* trigonal C2 Ge1 Pb3 in P3m1, No. 156, +1.5% biaxial strain in the (0001) plane: PBE out-of-plane strain ε$_{⊥}$ for the (0001) orientation -0.909 %
* hexagonal As1 Ir1 in P6$_{3}$/mmc, No. 194: MACE-MPA-0 (machine-learned potential) formation energy from the elements -0.13 eV/atom
* trigonal B1 Ga2 P3 in P3m1, No. 156: LDA formation energy from the elements -0.22 eV/atom
* Hf1 Sr1 Te6, atomically thin sheet: r2SCAN calculated band gap 0.00 eV
* trigonal C1 N3 Ta2 W2 in P3m1, No. 156: PBE cell volume per atom 10.6 Å³/atom
* orthorhombic As1 In4 P2 Sb1 in Pmm2, No. 25, +2.25% uniaxial strain along [010]: PBE+D4 cell volume per atom 29.0 Å³/atom
* Sb4 Se1 Te5, atomically thin sheet: PBE calculated direct gap E$_{g}$,dir 0.899 eV
* MnPd2 in Pnma: PBEsol maximum distance from Pd to its first-shell neighbors 2.782 angstrom
* stage-2 lithiated graphite (LiC$_{12}$): LDA D(E) averaged from about 0.4 eV below to about 0.4 eV above E$_{F}$ 0.128 states/eV per atom
* tetragonal In5 N2 Sb3 in I$\bar{4}$m2, No. 119, +1.6% biaxial strain in the (001) plane: optB88-vdW calculated band gap 0.00 eV
* monoclinic Ge1 N8 Sn5 in Pm, No. 6: PET-OMat-S (machine-learned potential) cell volume per atom 16.1 Å³/atom
* rhombohedral Co1 Cu1 in R$\bar{3}$m, No. 166, +1.5% uniaxial strain along [11-20]: PBE cell volume per atom 11.5 Å³/atom
* cubic Au1 Cl6 Na2 Y1 in Fm$\bar{3}$m, No. 225, at 4 GPa: GLLB-SC calculated band gap 3.93 eV
* zinc-blende GaN in F-43m, -2.4% biaxial strain in the (110) plane: PW91 strain energy E$_{s}$ 17.36 meV/atom, mean in-plane normal stress in the tension-positive convention -9.629 GPa
* monoclinic Bi2 Cl8 S2 Zn3 in C2/m, No. 12: PBE+D3(BJ) average Zn-site bond length (2 nearest neighbors) 2.274 angstrom
* rhombohedral Cs4 Hf1 I12 Zr1 in R$\bar{3}$m, No. 166, +1% biaxial strain in the (10-10) plane: PBEsol out-of-plane strain ε$_{⊥}$ for the (10$\bar{1}$0) orientation -0.649 %
* cubic double perovskite strontium chromium rhenium oxide: PBEsol (remark: doubtful) cell volume per atom 11.5 Å³/atom
* cubic perovskite barium zirconate, +0.8% uniaxial strain along [111]: vdW-DF2 cell volume per atom 16.0 Å³/atom; vs experiment: unstrained BaZrO3 (Pm-3m): volume 14.73 Å³/atom (diffraction)
* hexagonal-diamond germanium in P6$_{3}$/mmc, No. 194: PBEsol (remark: doubtful) elastic stiffness c44 38.66 GPa, Poisson's ratio (Voigt–Reuss–Hill average) 0.208, Vickers hardness (empirical model) 7.287 GPa, polycrystalline longitudinal elastic wave velocity v$_{l}$ 4.975 km/s, transverse elastic wave velocity in the polycrystal 3.019 km/s, Θ$_{D}$ (elastic) 350.4 K; vs experiment: Ge (Fd-3m): Poisson's ratio 0.28, longitudinal speed of sound 5.41 km/s; Ge (cubic, Fd-3m): transverse speed of sound 3.207 km/s (0 K); Ge (diamond, Fd-3m): Knoop hardness 800 kgf/mm² (298 K), Debye temperature 370 K
* bismuth telluride, atomically thin sheet: r2SCAN CBM effective mass 0.12 mₑ
* PbSnO2, sheet: HSE06@PBE electron affinity 1.98 eV
* MnCoAs in P4/nmm: PBEsol magnetization M 1.04 μB per atom
* CdCl2-type cadmium bromide: PET-OMat-S+D3(BJ) (machine-learned potential) cell volume per atom 29.2 Å³/atom
* monoclinic Ge1 Pd1 Pt1 Si1 in P2$_{1}$/m, No. 11, +1% biaxial strain in the (100) plane, other dimensions held: CHGNet 0.3.0 (machine-learned potential) strain energy E$_{s}$ -16.68 meV/atom, mean in-plane normal stress in the tension-positive convention 0.836 GPa
* monoclinic Nb1 O5 Ta1 in Pm, No. 6, +2% uniaxial strain along [100], other dimensions held: PBEsol (remark: doubtful) CBM effective mass 0.69 mₑ
* trigonal Hg1 Se2 Zn1 in P3m1, No. 156: RPBE lowest zone-center optical phonon frequency (negative if imaginary) 34.92 cm^-1
* Re1 S1 Se1, atomically thin sheet, on the lattice of WSSe: r2SCAN (remark: doubtful) vacuum work function 4.20 eV
* cadmoselite (cadmium selenide): PET-MAD-S 1.6+D3(BJ) (machine-learned potential) lowest zone-center optical phonon frequency (negative if imaginary) 37.44 cm^-1
* Sb2Te3, sheet: HSE06@PBE electron affinity 4.02 eV
* orthorhombic Cd1 F3 H1 Mg1 in Cmcm, No. 63: SevenNet-0 (machine-learned potential) formation energy from the elements -2.01 eV/atom
* hexagonal Mn3 Sn1 in P6$_{3}$/mmc, No. 194, -1% biaxial strain in the (0001) plane: PBE largest single-site spin moment (m$_{max}$) 1.797 μ_B; vs experiment: unstrained Mn3 Sn1 (P63/mmc): ordered moment 3 μB (for Mn, by neutron diffraction)
* rhombohedral Hg2 S3 Se1 Zn2 in R3m, No. 160: MACE-MPA-0 (machine-learned potential) elastic stiffness c44 17.22 GPa, Poisson's ratio (Voigt–Reuss–Hill average) 0.335, polycrystalline longitudinal elastic wave velocity v$_{l}$ 3.672 km/s, transverse elastic wave velocity in the polycrystal 1.829 km/s, Θ$_{D}$ (elastic) 210.6 K